DFT results

When Zr2SnS2Se4 (P3m1) (+2.4% uniaxial strain along [11-20], other dimensions held) is calculated with rVV10, the calculated minimum direct band gap is 0.769 eV. When CuCNS (P63mc) is calculated with r2SCAN, the calculated minimum direct band gap is 2.666 eV. As measured, CuCNS (rhombohedral beta-CuCNS, R3m) has a smallest direct gap of 3.84 eV (film, UV-vis absorption). We ran GW (G0W0@r2SCAN) on F3InZn (Pm-3m, cubic) and found that its calculated minimum direct band gap is 5.139 eV. We ran HSE06 on Pb4S2SeTe (I-4m2) (at 1.5 GPa) and found that its calculated minimum direct band gap is 0.455 eV. When Si7Sn (Cm, monoclinic) (under biaxial strain of -1.6% in the (001) plane) is calculated with r2SCAN, the calculated minimum direct band gap is 0.739 eV. When Cd3MgO4 (P-43m, cubic) (uniaxial strain ∥ [110]: +1.5%) is calculated with LDA (VWN), the calculated minimum direct band gap is 0.359 eV. We ran evGW0@r2SCAN on Ba2SrPbSe4 (P2/m) (+2.25% biaxial strain in the (001) plane, other dimensions held) and found that its calculated minimum direct band gap is 3.192 eV. When CdGaAsSe (R3m) is calculated with GW (G0W0@r2SCAN), the calculated minimum direct band gap is 1.143 eV. We ran B3LYP on Lu3NbO7 (Cmcm, orthorhombic) (fixed La3NbO7 cell) and found that its calculated minimum direct band gap is 4.554 eV. Measurements on unstrained Lu3NbO7 (alloy, Fm-3m) find a band gap of 3.8 eV (absorption edge in optical transmission). We ran BLYP on AlAsGa2P2 (I-4m2, tetragonal) (P = 2 GPa) and found that its calculated minimum direct band gap is 1.506 eV. We ran r2SCAN+rVV10 on F2Mn2OSr2Te2 (I4/mmm, tetragonal) and found that its calculated minimum direct band gap is 1.433 eV. We ran evGW0@PBEsol on Sr4SnTe5 (I4/mmm) (-0.75% uniaxial strain along [001]) and found that its calculated minimum direct band gap is 1.281 eV. We ran PBEsol on CdMg2Se2Te (Cmc21, orthorhombic) (uniaxial strain ∥ [100]: -2%) and found that its calculated minimum direct band gap is 1.714 eV. We ran M06-SX on GaInN4Sc2 (P4mm, tetragonal) and found that its calculated minimum direct band gap is 1.912 eV. When KLaTi2O6 (C2/m) (-1% uniaxial strain along [010]) is calculated with LDA, the calculated minimum direct band gap is 3.371 eV. We ran HSE06 on tungsten trioxide (P-421m, tetragonal) (-2.25% biaxial (100) strain at constant perpendicular cell length) and found that its calculated minimum direct band gap is 2.976 eV, its E_strain is 26.21 meV atom⁻¹ and its ⟨σ∥⟩ (tension positive) is 2.089 GPa. In the lab, unstrained WO3 (P21/c) shows a smallest direct gap of 3.5 eV (direct optical gap, photoelectrochemical). We ran CAM-B3LYP on GeIn4Sb2Se (I-42m, tetragonal) (fixed In4GeSb2Te cell) and found that its calculated minimum direct band gap is 2.002 eV. We ran r2SCAN on As2AuLi (C2/m, monoclinic) and found that its calculated minimum direct band gap is 1.230 eV. We ran HSE06 on L21 Fe2GaTa and found that its calculated minimum direct band gap is 1.797 eV. When PtS6Se2Sn3 (P3m1, trigonal) (uniaxial strain ∥ [11-20]: +1.2%) is calculated with HSE12, the calculated minimum direct band gap is 2.400 eV. We ran r2SCAN+D3(BJ) on Cd2AsI (I-42d) (on the lattice of Cd2AsBr) and found that its calculated minimum direct band gap is 1.204 eV. When ZnHgC4N4Se3S (P1) is calculated with r2SCANh, the calculated minimum direct band gap is 3.656 eV. When Mg2Zn3CdSe4Te2 (P1) is calculated with r2SCAN, the calculated minimum direct band gap is 1.915 eV. When HZO (Pc, monoclinic) (under biaxial strain of -0.5% in the (001) plane) is calculated with HSE06, the calculated minimum direct band gap is 5.879 eV. We ran GW (G0W0@HSE06) on zinc-blende CdS (F-43m) and found that its calculated minimum direct band gap is 2.495 eV. When it is measured, the band gap is 2.42 eV (sphalerite, 298 K). When Hg2Pb3SSe4 (R3m, rhombohedral) (fixed Cd3Hg2SSe4 cell) is calculated with r2SCAN+SOC (remark: doubtful: the gap is so narrow that the bands may be crossed or inverted), the calculated minimum direct band gap is 0.654 eV. When K4GaBr5 (I4) (+3% biaxial strain in the (001) plane, other dimensions held) is calculated with rSCAN, the calculated minimum direct band gap is 3.983 eV. We ran B1WC on AgAsSr2 (R-3m, rhombohedral) (fixed Sr2AgP cell) and found that its calculated minimum direct band gap is 1.040 eV. When CaSb2HfO6 (R3) (on the lattice of CaSb2TiO6) is calculated with HSE06, the calculated minimum direct band gap is 4.108 eV. We ran DD-r2SCANH on NaORb (R-3m, rhombohedral) and found that its calculated minimum direct band gap is 2.949 eV. We ran M11-L on wurtzite CdTe (P63mc) (-0.5% uniaxial strain along [0001]) and found that its calculated minimum direct band gap is 2.033 eV. As measured, CdTe (P63mc) has a band gap of 1.47 eV (film, UV-Vis absorption). When Ca4ClIN2 (R-3m, rhombohedral) (under biaxial strain of -2.4% in the (11-20) plane) is calculated with HSE06, the calculated minimum direct band gap is 3.446 eV, the E_strain is 9.865 meV atom⁻¹ and the ⟨σ∥⟩ (tension positive) is -3.275 GPa.